Calculated properties

radium platinum hydride RaPtH3 (C2/c, #15), (22-1) surface plane by r²SCAN+rVV10 -> specific surface energy 0.46 J m-2
InAl2BiSb2 (Imm2), (010) surface by r²SCAN+rVV10 -> specific surface energy 0.62 J m-2
ordered W0.5Mo0.5B2 (Pmmn, #59), (111) surface plane by r²SCAN -> specific surface energy 3.34 J m-2
Tl2NiAs4Se8 (P-1, #2), (01-1) surface plane, spin polarisation off by r²SCAN+rVV10 -> specific surface energy 0.31 J m-2
CuNiMn2O6 (P1) by r²SCAN+U -> incompressibility 199 GPa
Mg5Sn3(CN2)2N6 (R-3m, #166) by r²SCAN -> total (electronic + ionic) dielectric constant 16.0
In2GeSe (I-42d), (110) surface by r²SCAN+rVV10 -> specific surface energy 0.59 J m-2
erbium cobalt germanide Er3Co2Ge4 (C2/m, #12) by r²SCAN (remark: 4f moments left out) -> largest atomic magnetic moment 1.13 Bohr magnetons, μ0M 0.00 T, unsigned degree of spin polarisation at EF 0.00 %, magnetic energy difference ΔE = E_other − EFM (lowest-energy other order) -15 meV per magnetic atom
rhenium cobalt silicide ReCoSi3 (Pbcn, #60) by r²SCAN -> crystal density 8.34 g/cc, energy relative to competing phases 120 meV/atom, cohesive energy (E_coh) 5.57 eV per atom
erbium gallium silicide Er7Ga2Si6 (Immm, #71), wavelength: 633, thickness: 10 by r²SCAN+rVV10 -> minimum plasma energy over polarizations 1.80 eV, second-highest principal plasma energy divided by the highest 0.43, optical reflectivity at a wavelength of 633 nm 43 %, localised surface plasmon Q factor (−ε1/ε2) for 633 nm light 0.00, L* 73, CIELAB a* -2
CuB2O4 (I-42d) by r²SCAN+U -> cell volume per atom 8.8 Å3/atom [observed: volume = 8.90 Å³/atom (diffraction)]
Ba2ZrTiO6 (Fm-3m), gap: HSE06, wavelength: 193, period: 100, width: 30, height: 150 by r²SCAN with the gap of HSE06, with independent particles -> film RI at 193 nm 2.35, k_film(193 nm) 0.34